Computed values

## VCrPt6 (P4/mmm, tetragonal), +1.5% biaxial strain parallel to (001)
r2SCAN results
V/N: 15.0 Å³ per atom

## Po3AsP (P2/c, monoclinic), +2.25% biaxial strain parallel to (100)
PET-MAD-S 1.6+D3(BJ) (machine-learned potential) results
V/N: 30.5 Å³ per atom

## hexagonal LiO (P63/mmc), +1.5% uniaxial strain along [1-100]
PBEsol results
V/N: 8.1 Å³ per atom
expt.: unstrained LiO (P63/mmc): volume 8.37 Å³/atom (diffraction)

## Nb4Au (Fmmm, orthorhombic)
r2SCAN results
V/N: 17.7 Å³ per atom

## Li2ScAlO4 (R-3m, rhombohedral)
r2SCAN results
V/N: 11.2 Å³ per atom

## Sn4Ge2Se3Te3 (P2/m, monoclinic), +1% biaxial strain parallel to (001)
LDA results
V/N: 26.6 Å³ per atom

## Ge6NbTe8 (R-3, rhombohedral)
r²SCAN+rVV10 results
V/N: 31.2 Å³ per atom

## LaPd2GeSb (P4/nmm, tetragonal)
vdW-DF3-opt1 results
V/N: 20.8 Å³ per atom

## HfTaSiGe (P21/m, monoclinic)
optB88-vdW results
V/N: 17.1 Å³ per atom

## Al4W5 (I4/mmm)
MACE-MPA-0 (machine-learned potential) results
V/N: 15.5 Å³ per atom

## Rh3Pt (I4/mmm)
PET-OMat-S (machine-learned potential) results
V/N: 14.4 Å³ per atom

## R-niobium pentoxide (C2/m, monoclinic), -0.75% biaxial strain parallel to (100)
r2SCAN results
V/N: 13.9 Å³ per atom
expt.: unstrained Nb2O5 (C2/m): volume 14.64 Å³/atom (diffraction)

## Ir3CuAl3 (R3m, rhombohedral), -3.6% biaxial strain parallel to (10-10)
PBEsol results
V/N: 13.4 Å³ per atom

## Mo3Ru2Cu3 (R32, rhombohedral)
r2SCAN results
V/N: 13.8 Å³ per atom

## HgPbMn2Te4 (C2/m)
PET-OMat-S (machine-learned potential) results
V/N: 28.1 Å³ per atom

## rhodium (R-3m, rhombohedral), at a pressure of 3 GPa
MEAM (force field) results
V/N: 13.6 Å³ per atom
expt.: Rh (Fm-3m) at ambient pressure: volume 13.75 Å³/atom (diffraction)